| formula | space group | method | average volume per atom [Å3/atom] | experimental value |
|---|---|---|---|---|
| CoNi3 | I4/mmm, No. 139 | MEAM (force field) | 11 | - |
| ordered In0.5Ga0.5S | Pmn21, No. 31 | GGA-PBEsol | 21 | - |
| AgCuAl2 | Pmmm | GGA-PBEsol | 15 | - |
| rutile MgF2 | - | GGA-PBEsol | 11 | volume 10.87 Å³/atom (diffraction) |
| MoSTe | P63mc | LDA | 20 | - |
| ordered Hg0.5Zn0.5Te | P-4m2, No. 115 | GGA-PBE | 33 | - |
| NbAs2 | C2/m, No. 12 | LDA | 17 | volume 18.01 Å³/atom (295 K, diffraction) |
| Cs2SiCl2F4 | I4/mmm, No. 139 | r²SCAN | 22 | - |
| Tl3NS3 | R3m, No. 160 | PET-MAD-S 1.6 (machine-learned potential) | 24 | - |
| InGa3Te2SeS | Cm, No. 8 | r2SCAN+D3(BJ) | 28 | - |
| ordered Ge0.25Si0.75 | P3m1, No. 156 | GGA-PBE | 21 | - |
| Ta2NbSi6 | C222 | PET-MAD-S 1.6 (machine-learned potential) | 14 | - |
| LaFe2Ir2As12 | C2/m | PET-OMat-S (machine-learned potential) | 18 | - |
| Co6Ni2Si3Ge | Pm, No. 6 | GGA-PBEsol | 11 | - |
| Lu4S5O | C2, No. 5 | MACE-MPA-0+D3(BJ) (machine-learned potential) | 21 | - |
| Au3CuSn4 | C2/m, No. 12 | GGA-PBEsol | 21 | - |
| Na2Pt4Se3S3 | Cm | GGA-PBE | 23 | - |
| ordered GaSb0.25As0.75 | P-43m, No. 215 | PET-OMat-S (machine-learned potential) | 25 | - |
| β-Nb2C | P-31m, No. 162 | optB88-vdW | 14 | - |
| MnP-type CrP | - | GGA-PBEsol | 12 | volume 12.47 Å³/atom (diffraction) |
| Sc3AlN4 | P21/m | PET-MAD-S 1.6 (machine-learned potential) | 11 | - |
| CuFe | R-3m, No. 166 | EAM (force field) | 12 | - |
| ilmenite-type NaNbO3 | - | MACE-MPA-0 (machine-learned potential) | 14 | volume 12.83 Å³/atom (diffraction) |
| MnFeS2O8 | C2/m, No. 12 | GGA-PBE | 12 | - |
| Co2AgPd | P2/m, No. 10 | EAM (force field) | 14 | - |
| hexagonal close-packed Mg | - | GGA-PBEsol | 23 | volume 23.79 Å³/atom (diffraction) |
| α-quartz GeO2 | P3221 | GGA-PBEsol | 14 | volume 13.54 Å³/atom (298 K, diffraction) |
| Ta3Nb3W2 | Pmmm | r²SCAN | 17 | - |
| TiNbO4 | I-4m2, No. 119 | GGA-PBEsol | 12 | - |
| HfNb2VC4 | R3m, No. 160 | PET-MAD-S 1.6 (machine-learned potential) | 11 | - |
| GeSSe | P3m1, No. 156 | PBE+D3(BJ) | 21 | - |
| Si2GeN4 | P21/m, No. 11 | MACE-MPA-0 (machine-learned potential) | 11 | - |